Task: estimate the GGA-PBE result for θ-TaN (P-6m2).
Answer: lattice constant a 2.950 Å, lattice constant c 2.898 Å, density 14.82 g/cm³, mean distance to the nearest neighbour 2.236 Å, shortest distance from Ta to its first shell of neighbours 2.236 Å and longest distance from Ta to its first shell of neighbours 2.236 Å
Measurements on it find a = 2.934, c = 2.883 Å (powder XRD refinement). Measurements on TaN (phase not stated) find a density of 13.7 g/cm³ (bulk).

Q: What does GLLB-SC give for InAlPSb (Pmm2) (-1.5% biaxial strain in the (010) plane)?
A: The theoretical band gap is 0.43 eV.

Q: What does PET-MAD-S 1.6 (machine-learned potential) give for GaAlP2 (P3m1, #156)?
A: The elastic constant C44 is 40.13 GPa, the Poisson's ratio (Hill average) is 0.248, the Vickers hardness (empirical estimate) is 7.376 GPa, the longitudinal speed of sound in a polycrystal is 6.724 km/s, the transverse speed of sound in a polycrystal is 3.893 km/s and the elastic Debye temperature is 470.5 K.

Task: estimate the GGA-PBE result for ZnMn2Se4 (Fd-3m, #227) (+2.4% equibiaxial strain in (001)).
Answer: density 5.279 g/cm³, mean distance to the nearest neighbour 2.512 Å, shortest distance from Se to its first shell of neighbours 2.499 Å, longest distance from Se to its first shell of neighbours 2.612 Å and strain normal to the (001) plane -3.406 %

Q: What does PET-MAD-S 1.6 (machine-learned potential) give for LuInGa2O6 (R3, #146) (-1.6% equibiaxial strain in (0001))?
A: The volume is 11.1 Å³/atom.

Task: estimate the GGA-PBEsol result for Zn2As2O7 (C2/m, #12) (+2% equibiaxial strain in (010)).
Answer: mean electron effective mass 0.27 m_e

Task: estimate the GFN1-xTB (tight binding) result for 19H-SiC (ε_[0001] = +4.5%, uniaxial).
Answer: mean electron effective mass 0.62 m_e
Measurements on unstrained SiC (α, P63mc) find an electron mass of 0.6 m_e (averaged effective mass).

Task: estimate the LDA result for body-centered cubic Ni (at p = 5 GPa).
Answer: density of states within about 0.2 eV of the Fermi level 1.778 states/eV per atom and mean Fermi velocity 2.988 10⁵ m/s